Computed values

| formula | symmetry | case | experimental value | theory | remark | work function [eV] |
|---|---|---|---|---|---|---|
| hcp Ni | - | (0001) surface, thickness t = 11.9 Å | Ni (Fm-3m): work function = 5.03 eV (polycrystal, thermionic) | DFT-LDA | - | 5.51 |
| θ-Al₂Cu | #140 | (100) surface, thickness t = 9.0 Å | - | r2SCAN meta-GGA | - | 4.25 |
| LuAuSn | F-43m | (110) surface, 11.8 Å film | - | vdW-DF-C09 | - | 3.89 |
| graphite (C) | #194 | nanosheet, 1-layer | C (graphene, P63/mmc): work function = 4.6 eV (monolayer) | rev-vdW-DF2 | doubtful | 4.40 |
| hexagonal HfZr | #187 | (11-20) surface, thickness t = 16.1 Å | - | DFT-LDA | - | 2.85 |
| hexagonal WN | #186 | (10-10) surface, thickness t = 7.5 Å | WN (phase not stated): work function = 5 eV | DFT (PBEsol) | - | 4.43 |
| HfNb3N4 | Imm2 | (100) surface, 7.5 Å film | - | DFT (PBE) | - | 3.94 |
| AuInSe2 | R3m | sheet, 2 layers | - | PBE+D3(BJ) | doubtful | 4.47 |